Calculated properties

Si2Se2SO (C2) by r2SCAN+D3(BJ) → one-third of the trace of the high-frequency dielectric tensor 4.572, long-wavelength index of refraction (isotropic average) 2.138
AlNaCs2F6 (Fm-3m) by MS2 → cell volume per atom 16.1 A^3/atom; vs experiment: AlNaCs2F6 (R-3m): volume 16.42 Å³/atom (diffraction)
Zn2MgAsClI2 (Pm) by GLLB-SC → me* 0.26 m_e
HgPb2O2Cl2 (C2/m) by r2SCAN → unit-cell edge length a 11.84 Å, length of lattice vector b 3.928 Å, c-axis length 8.009 Å, mass density 7.651 g/cc, average nearest-neighbor distance 2.420 Å, β (conventional cell) 123.2 deg
Cu2Sb-type AlMnGe, at 20 GPa by HSEsol → cell volume per atom 12.9 A^3/atom; vs experiment: AlMnGe (P4/nmm) at ambient pressure: volume 15.15 Å³/atom (diffraction)
AuPd2Pt (P4/mmm) by PBEsol+DMFT → calculated band gap 0.00 eV
famatinite (Cu3SbS4), +2.4% biaxial strain in the (100) plane, other dimensions held by PBEsol (remark: without LO-TO splitting) → highest-frequency Γ mode without LO–TO splitting 283 cm-1; vs experiment: Cu3SbS4 (I-42m): highest zone-centre phonon 344 cm⁻¹ (film, Raman)
Mo2NbC2 (R-3m) by PET-OMAD-S (machine-learned potential) → Hill shear modulus 63.22 GPa, E_VRH 175.5 GPa, single-crystal elastic constant C11 407.1 GPa, single-crystal elastic constant C12 168.9 GPa, single-crystal elastic constant C13 197.4 GPa, single-crystal elastic constant C33 421.8 GPa
ZnLi2Br2Cl2 (Cmm2) by LDA → cell volume per atom 22.7 A^3/atom
Ru2PtAl3 (Cmmm) by rSCAN → electronic DOS in a window of about ±0.2 eV centered on the Fermi energy 0.219 states/eV per atom
cuprite (Cu2O) by HSE06 → unit-cell edge length a 4.281 Å, mass density 6.055 g/cc, average nearest-neighbor distance 1.854 Å, shortest bond length from Cu to its first coordination sphere 1.854 Å, longest center-to-vertex distance in the Cu coordination polyhedron 1.854 Å; vs experiment: a = 4.26 Å (cubic), density 6 g/cm³ (cubic, 298 K)
CuAg2SiTe4 (I-42m), +1% uniaxial strain along [001] by PET-OMAD-S (machine-learned potential) → lowest zone-center optical phonon frequency (negative if imaginary) 41.51 cm-1
GdNaSe2 (R-3m), -0.8% biaxial strain in the (0001) plane by r2SCAN → lowest zone-center optical phonon frequency (negative if imaginary) 109.5 cm-1
Ti3HfCN3 (I4mm) by r2SCAN → unit-cell edge length a 4.339 Å, c-axis length 8.716 Å, mass density 7.611 g/cc, average nearest-neighbor distance 2.148 Å
Sn2Si7C (R3m), -0.75% biaxial strain in the (0001) plane by HSE06 → calculated band gap 0.00 eV
cinnabar-type HgSe (P3221), +1.5% biaxial strain in the (11-20) plane by MACE-MPA-0+D3(BJ) (machine-learned potential) → cell volume per atom 26.8 A^3/atom; vs experiment: unstrained HgSe (F-43m): volume 27.98 Å³/atom (diffraction)